First-principles data

According to r2SCAN+rVV10, a neutral Fe vacancy (V_Fe) (site 1 of 3) in Fe3RuSr4O12 [P4/mmm] (40-atom cell, μi = μi(pure element)) has a defect formation energy of 5.97 eV. At the DFT-r2SCAN level, CuMnZr2 (110) [P4/mmm] (9.0 Å slab) shows a work function of 4.04 eV. According to PET-OMat-S (machine-learned potential), the (100) surface of LaRh2Si2N [I4/mmm] (6.0 Å film) has a surface energy of 1.65 J/m². At the DFT-PBEsol level, the (100) surface of PbSnO3 [C2/m] (18.8 Å film) shows a computed smallest direct gap of 2.194 eV. Experiment gives bulk PbSnO3 (Fd-3m) a band gap of 2.8 eV (powder, UV-vis diffuse reflectance). According to vdW-DF3-opt1, Zn2TlCsSb2 [P-3m1] (remark: doubtful: the gap is so narrow that the bands may be inverted) has a hole mass (harmonic mean over directions) of 0.139 m_e. At the vdW-DF-cx level, a neutral Sn vacancy (V_Sn) in ordered Sn0.5Ge1.5SiN4 [R-3m] (supercell size: 56 atoms) (remark: doubtful: the moment doesn't fit the electron count, so bands are partly filled on this k-mesh) shows a computed widest gap near the Fermi level of 0.674 eV and a computed gap between filled and empty levels of 0.000 eV. At the DFT-r2SCAN level, AgMo6 (010) [Fmmm] (6.6 Å slab) shows a work function of 4.73 eV. According to revPBE0, S substituting for O (S_O) (site 1 of 3) in Hf3Ba2O8 [C2/m] (sublattice concentration 1/16) has a computed widest gap near the Fermi level of 6.043 eV and a computed gap between filled and empty levels of 6.043 eV. According to DFT-r2SCAN, a thin (100)-oriented layer of ScGeO (~7 Å thick, indexed on the ordered crystal's axes, outermost Sc replaced by Lu) has a density of states within about 0.2 eV of the Fermi level of 0.268 states/eV per atom. At the DFT (LDA) level, Ag substituting for Ca in CaCdC2O6 [R-3] (1 in 4) (remark: doubtful: it includes the strain energy of another functional's geometry) shows a substitution energy of 7.94 eV. At the DFT-r2SCAN level, Nb4TiTaGe4 [P4/m] shows an energy of formation of -0.54 eV per atom. According to DFT-r2SCAN, a neutral Si antisite on the Ge site (Si_Ge) (site 2 of 2) in ordered Sn0.25Si0.25Ge0.5 [Pmc2_1] (supercell size: 32 atoms) has a mean outward shift of the defect site's first shell of neighbours of -0.035 Å and a largest shift of a host atom of 0.036 Å.